crystal	space group	system	observed	theory	remark	result
InGa	P4/mmm	-	-	r²SCAN	-	mean density of states in a window of roughly ±0.2 eV centred on EF 0.391 states/eV per atom
ZnRhMg4	P4/mmm, no. 123	-	-	HSE	-	atomic volume 18.0 A^3/atom
Cu2ZrTe3	C2/m	-	-	HSEsol	-	calculated direct gap Eg,dir 0.530 eV
Ni3ZnY2	R-3m, no. 166	-	-	HSE	-	lowest optical phonon frequency at Γ (imaginary shown as negative) 38.57 cm^-1
Mg4Hg2SeTe5	P3m1, no. 156	uniaxial strain ε = +1.6% along [11-20]	-	GGA-PBEsol	without LO-TO splitting	maximum zone-center phonon frequency (no LO-TO splitting) 292 cm^-1
YPd5Sb	P4/mmm	-	-	LDA	-	enthalpy of formation -0.70 eV per atom
SnPt2Sc	P63/mmc, no. 194	-	-	WC	-	mean density of states in a window of roughly ±0.2 eV centred on EF 0.442 states/eV per atom
ZnGa2SiO6	P-3m1	on the lattice of ZnGa2GeO6	-	HISS	-	calculated direct gap Eg,dir 3.013 eV
CsScC2S6	R-3	-	-	r²SCAN	-	mean clamped-ion dielectric constant 4.697; static refractive index n(0) averaged over directions 2.167
tetraphosphorus triselenide	Pnma, no. 62	using the As4Se3 cell parameters	-	rVV10	-	lowest optical phonon frequency at Γ (imaginary shown as negative) 22.57 cm^-1
AuRbSeS2	C2/c, no. 15	-	-	GGA-PBEsol	-	Voigt–Reuss–Hill shear modulus 7.58 GPa; VRH Young's modulus 19.55 GPa; Voigt-Reuss-Hill Poisson ratio ν_VRH 0.289; polycrystalline P-wave velocity 2.205 km s⁻¹; isotropic aggregate VS 1.202 km s⁻¹
CuYTe2	I-42d	-	-	GGA-PBEsol	-	direction-averaged hole mass mh (harmonic mean) 1.477 m₀; single-crystal elastic constant C11 58.98 GPa; single-crystal elastic constant C12 44.55 GPa; single-crystal elastic constant C13 44.92 GPa; single-crystal elastic constant C33 46.14 GPa
AlMn2LaMg	F222, no. 22	-	-	GGA-PBEsol	-	a-axis lattice constant 6.044 Å; lattice parameter b 6.049 Å; density 5.305 g/cm^3; avg. NN distance rNN 2.475 Å; average distance from La to its 16 nearest neighbors 3.258 Å
Hg3BeS2Se2	Fmm2, no. 42	-	-	r²SCAN+D3(BJ)	-	direction-averaged hole mass mh (harmonic mean) 0.147 m₀; alloy formation enthalpy from the P-4m2 parent compounds Be2SSe and Hg2SSe 18.65 meV/atom
LiSr2O2Br	R-3m, no. 166	-	-	HSE06+BSE	-	binding energy Eb of the lowest-energy direct exciton 0.784 eV; lowest bright exciton energy 4.041 eV; n at 589 nm including e–h interaction 1.933
PtMg3Si3Ge2	P-62m, no. 189	using the Mg3PtGa3Ge2 cell parameters	-	HSE	-	mean density of states in a window of roughly ±0.2 eV centred on EF 0.275 states/eV per atom
PbZnF6	R-3, no. 148	uniaxial strain ε = +1% along [1-100]	unstrained PbZnF6 (R-3): volume = 13.86 Å³/atom (diffraction)	MACE-MPA-0 (machine-learned potential)	-	atomic volume 15.6 A^3/atom
AuGeTe4	C2/m	-	-	HSE	-	calculated band gap Eg 0.00 eV
Ge4RuP4	P1, no. 1	biaxial ε∥ = +3%, (001) plane	-	GGA-PBEsol	-	calculated direct gap Eg,dir 0.967 eV
ordered Cd0.625Hg0.375S	P3m1, no. 156	-	-	vdW-DF3-opt2	doubtful: it includes the strain energy of another functional's geometry	enthalpy of formation -0.53 eV per atom
In3AgRh2	P4/mmm, no. 123	-	-	SOGGA11	-	mean density of states in a window of roughly ±0.2 eV centred on EF 0.448 states/eV per atom
AlZr2Mg2	I4/mmm, no. 139	-	-	revTPSS	-	mean density of states in a window of roughly ±0.2 eV centred on EF 0.622 states/eV per atom
ScAl5N6	P-4m2	-	-	GW (G0W0@r²SCAN)	-	calculated band gap Eg 4.14 eV
Y2AsN	P4/mmm, no. 123	under 5 GPa	-	LDA	-	lowest optical phonon frequency at Γ (imaginary shown as negative) -147.2 cm^-1